Computed values

Compound, Space group, System, Theory, Remark, Result, measured
Au2 Hf1 Li1, "Fm-3m, no. 225", at 2 GPa, DFT-PBE, -, atomic volume 17.4 Å3/atom, -
Cd1 Ge1 Te4 Tl2, "I-42m, no. 121", [001] axis strained uniaxially by -1%, DFT-PBE, without LO-TO splitting, highest phonon wavenumber at q = 0 (without LO–TO splitting) 206 1/cm, -
Zr3NbTi4Si8, Pmm2, "+1.6% biaxial strain in the (001) plane, other dimensions held", MACE-MPA-0 (machine-learned potential), -, strain-induced change in total energy 9.297 meV/atom; half-trace of the in-plane stress tensor (compression negative) 5.534 GPa, -
GeH, P-3m1, on the lattice of SiH, DFT (LDA), -, calculated VBM–CBM gap 1.44 eV, -
Cu3 Mn2, "C2/m, no. 12", +1% (001) biaxial strain, DFT (LDA), -, total magnetic moment per atom 1.25 μ_B/atom, -
Ge1 Re1 Ti1, "P-62m, no. 189", -, DFT-r2SCAN, -, atomic volume 15.0 Å3/atom, -
Ca1 Cu1 F7 Fe1, "C2/c, no. 15", -, PBE+U, -, lattice parameter a 10.14 Å; b lattice parameter 8.328 Å; c-axis lattice parameter 7.245 Å; angle between the a and c axes of the conventional cell 115.3 deg, -
In1 Pt3, "Pm-3m, no. 221", using the Ag3In cell parameters, MACE-MPA-0 (machine-learned potential), without LO-TO splitting, highest phonon wavenumber at q = 0 (without LO–TO splitting) 101 1/cm, -
Cu2H2OS, Pm, -, DFT-PBE, -, lowest zone-center optical phonon frequency (negative if imaginary) -72.72 1/cm, -
Cl2 Co1, -, "2D sheet, strained +3.6% along both in-plane axes", DFT-PBEsol, -, total magnetic moment per atom 1.00 μ_B/atom, -
Sc2InAlN4, R-3m, +1.2% biaxial strain in the (0001) plane, DFT-PBE, -, electron effective mass m* 0.52 m0, -
Al3 Ga1 O6, "R3, no. 146", -, GW (G0W0 from PBE), -, calculated min. direct gap 7.420 eV, "Al3 Ga1 O6 (alloy, R-3c): band gap 7.88 eV (film, XPS energy-loss onset)"
Ge4 Pb3 Si1, "P3m1, no. 156", -, DFT-PBEsol, -, DOS near E_F (about ±0.2 eV) 0.340 states/eV per atom, -
Co1 Mn1 Ni1 Pt1, "P4mm, no. 99", -, PET-OMat-S (machine-learned potential), doubtful: it relaxed to a cell whose proportions differ from the given one's by over 8%, atomic volume 12.6 Å3/atom, -
Ga1 Sb1, "P4/mmm, no. 123", at 3 GPa, DFT-r2SCAN, -, DOS near E_F (about ±0.2 eV) 0.430 states/eV per atom, -
Al6 Ni2 Rh1, "C2/m, no. 12", at 15 GPa, TPSS, -, atomic volume 14.2 Å3/atom, -
Al4 Ga1 P4 Sb1, "Cm, no. 8", -3% (001) biaxial strain, HSE06@PBE, -, calculated VBM–CBM gap 0.94 eV, -
Mo1 S8 V1 W2, "Pmm2, no. 25", +0.75% (010) biaxial strain, GFN1-xTB (tight binding), -, atomic volume 16.9 Å3/atom, -
TaMo2ReS8, Pmm2, -0.5% biaxial strain in the (010) plane, r2SCAN+D3(BJ), -, calculated VBM–CBM gap 0.75 eV, -
Br5 Cl1 Rb6, "C2/m, no. 12", -0.5% (100) biaxial strain, MACE-MPA-0 (machine-learned potential), -, atomic volume 35.7 Å3/atom, -
ilmenite-type MgSnO3, R-3, -, SevenNet-0 (machine-learned potential), -, atomic volume 11.7 Å3/atom, -
galena (PbS), "Fm-3m, no. 225", initial space group R3m, DFT-PBE, -, atomic volume 27.5 Å3/atom, "volume 25.91 Å³/atom (150 K, diffraction)"
Bi1 Nb1 O6 Sr2, "I4/m, no. 87", -, DFT-PBE, doubtful: it includes the strain energy of another functional's geometry, E_f -2.44 eV atom⁻¹, -
PbCdTe2, P-6m2, -, PBE+D3(BJ), -, lattice parameter a 4.524 Å; c-axis lattice parameter 17.48 Å; volumetric mass density 6.162 g cm⁻³; average nearest-neighbor distance ⟨d_NN⟩ 2.887 Å, -
Mo3 Te8 W1, "Imm2, no. 44", "+1.5% uniaxial deformation along [001], cell otherwise fixed", DFT (LDA), doubtful, electron effective mass m* 0.86 m0, -
Bi10 Cu4 Sn1, "R3m, no. 160", -, rev-vdW-DF2, doubtful: the cell's symmetry or starting geometry may have kept it from a lower structure, DOS near E_F (about ±0.4 eV) 0.306 states/eV per atom, -
HfZrO4, P-4m2, -0.8% uniaxial strain along [110], DFT-PBE, -, electron effective mass m* 0.89 m0, -
Al1 V1 Zn2, "P4/mmm, no. 123", -, PET-MAD-S 1.6 (machine-learned potential), -, "elastic stiffness c44 96.87 GPa; polycrystalline Poisson's ratio ν (Hill average) 0.237; speed of sound (longitudinal, polycrystalline) 5.912 km s⁻¹; polycrystalline transverse sound velocity 3.471 km s⁻¹; Θ_D (elastic) 478.8 K", -
Al6 As7 Ga1, "R3m, no. 160", +2.25% [0001]/[1-100] shear strain, DFT-PBE, -, electron effective mass m* 0.10 m0, -
Al2 Ge1 O6 Sn1, "R3, no. 146", -, MACE-MPA-0 (machine-learned potential), -, atomic volume 10.6 Å3/atom, -
Co6 Mo1 Nb1, "P-6m2, no. 187", -, DFT-PBE, -, lattice parameter a 5.132 Å; c-axis lattice parameter 4.116 Å; volumetric mass density 9.593 g cm⁻³; average nearest-neighbor distance ⟨d_NN⟩ 2.491 Å; shortest Co–neighbor distance in the first coordination shell 2.437 Å; maximum first-shell bond length around cobalt 2.695 Å, -
CaF2-type CoSi2, -, -1.5% (001) biaxial strain, DFT-r2SCAN, -, DOS near E_F (about ±0.2 eV) 0.327 states/eV per atom; ⟨v_F⟩ 7.779 10⁵ m/s, -